Computed values

| formula | space group | system | theory | remark | result | measured |
|---|---|---|---|---|---|---|
| Bi2Cd2RbCs | P4mm | at the lattice parameters of CsRbMg2Bi2 | PET-MAD-S 1.6 (machine-learned potential) | - | bulk modulus 17 GPa | - |
| Ca2AgAuAs2 | P-6m2 | - | MACE-MPA-0 (machine-learned potential) | - | volume 22.7 Å³/atom | - |
| HfVS2Se2 | P-3m1 | - | rVV10 | - | lattice constant a 3.575 Å; lattice constant c 11.94 Å; density 5.673 g/cm³; mean distance to the nearest neighbour 2.552 Å | - |
| Nb2Zr2B3 | C2/m | - | WC | - | density of states within about 0.2 eV of the Fermi level 0.548 states/eV per atom | - |
| C18H8N4O2 | C2/m | uniaxial ε_[100] = +2%, ε_⊥ = 0 | r²SCAN+D3(BJ) | doubtful | hole mass (harmonic mean over directions) 1.950 m_e | - |
| Sn4Se3SC4N4F4 | Pm | +1.5% biaxial strain in the (001) plane | evGW0@r²SCAN | - | calculated smallest direct gap 4.640 eV | - |
| PICl6 | P-421m | - | M08-SO | - | calculated smallest direct gap 6.286 eV | - |
| C6Cl2N2S4 | P21/c | under biaxial strain of +1.2% in the (001) plane | HSE06+D3 | - | volume 18.2 Å³/atom | unstrained C6Cl2N2S4 (P21/c): volume 16.90 Å³/atom (293 K, diffraction) |
| Al2In3Sb2As3 | Imm2 | under biaxial strain of +3% in the (010) plane | r2SCAN | - | longest distance from As to its first shell of neighbours 2.702 Å; strain normal to the (010) plane -1.700 % | - |
| PbCa2Cl6 | P-31c | - | PET-OMAD-S+D3(BJ) (machine-learned potential) | - | volume 26.7 Å³/atom | - |
| Ir4MnGd2As3 | P-4m2 | - | PBEsol | - | lowest optical phonon at the zone centre (negative if imaginary) 59.46 cm⁻¹ | - |
| SnTa2S6 | P1 | atomic ordering with Cm symmetry | HSE06+D3(BJ) | doubtful: it includes the strain energy of another functional's geometry | energy relative to the C2/m order 1.952 meV/atom | - |
| Pb3AsClBr2 | P4/mmm | - | TM | - | volume 32.0 Å³/atom | - |
| SnGe4Se5 | Immm | -2% uniaxial strain along [001] | HSE06 | - | calculated band gap 0.00 eV | - |
| Ga4InP2As3 | Imm2 | uniaxial ε_[010] = -3%, ε_⊥ = 0 | r2SCAN | - | mean electron effective mass 0.08 m_e | - |
| Sc2Si4O11 | P-1 | - | HSE06+D3(BJ) | - | calculated band gap 6.00 eV | - |
| Au3Cr | Pm-3m | under biaxial strain of -1% in the (001) plane | PBEsol | - | net magnetic moment 1.12 μB/atom | - |
| SnNiCuAg | Pmmm | at the lattice parameters of AgCuPdSn | rVV10 | - | density of states within about 0.2 eV of the Fermi level 0.567 states/eV per atom; mean Fermi velocity 5.880 10⁵ m/s; largest spin moment on one atom 0.000 μB | - |
| ZrHf4S9Se | P3m1 | - | SevenNet-l3i5+D3(BJ) (machine-learned potential) | without LO-TO splitting | highest zone-center phonon frequency 369 cm-1 | - |
| Ti2ZrBa3O9 | Amm2 | under biaxial strain of -1% in the (001) plane | PBEsol | - | longest distance from Ti to its first shell of neighbours 2.043 Å; strain normal to the (001) plane 0.715 % | - |
| Pd2SrAsP3 | Imm2 | under biaxial strain of -1.6% in the (010) plane | LDA | - | volume 19.2 Å³/atom | - |
| LiLu2NbO6 | P21/c | - | r²SCAN+SOC | doubtful | hole mass (harmonic mean over directions) 2.995 m_e | - |
| HgGeO3 | R-3c | - | MACE-MPA-0 (machine-learned potential) | - | bulk modulus 167 GPa | - |
| Al3Fe5 | Cmmm | - | PET-OMat-S (machine-learned potential) | - | formation energy -0.25 eV/atom | - |
| SiH4 | C2/c | 2 GPa | PBEsol+D3 | doubtful: it relaxed to a cell whose proportions differ from the given one's by over 8% | volume 9.1 Å³/atom | - |
| Cd2Au2ScY | P4/mmm | under biaxial strain of -1.5% in the (110) plane | SCAN | - | density of states within about 0.2 eV of the Fermi level 0.423 states/eV per atom | - |
| C8H12N4 | P-1 | - | PET-OMAD-S+D3(BJ) (machine-learned potential) | without LO-TO splitting | highest zone-center phonon frequency 3073 cm-1 | - |
| C5H9NO3S | P1 | - | HSE06+D3 | - | mean electron effective mass 2.84 m_e | - |
| Au2Nb3 | I4/mmm | under biaxial strain of +0.5% in the (001) plane | TM | - | density of states within about 0.2 eV of the Fermi level 0.673 states/eV per atom | - |
| Mg2SrBaSi2 | P4mm | uniaxial ε_[100] = -3.6%, ε_⊥ = 0 | LDA | - | density of states within about 0.2 eV of the Fermi level 0.107 states/eV per atom; energy relative to the unstrained cell 10.20 meV/atom; uniaxial stress, positive in tension -3.622 GPa | - |
| zinc-blende HgO | - | - | r2SCAN | - | reflectance at 589 nm 20.40 %; refractive index at 589 nm 2.231; extinction coefficient at 589 nm 0.878; refractive index at 193 nm 1.839; extinction coefficient at 193 nm 0.434 | HgO (montroydite, orthorhombic, Pnma): refractive index 2.5 (at 589 nm, single value) |
| In4CuAu4 | I-42m | - | optB88-vdW | - | density of states within about 0.2 eV of the Fermi level 0.329 states/eV per atom | - |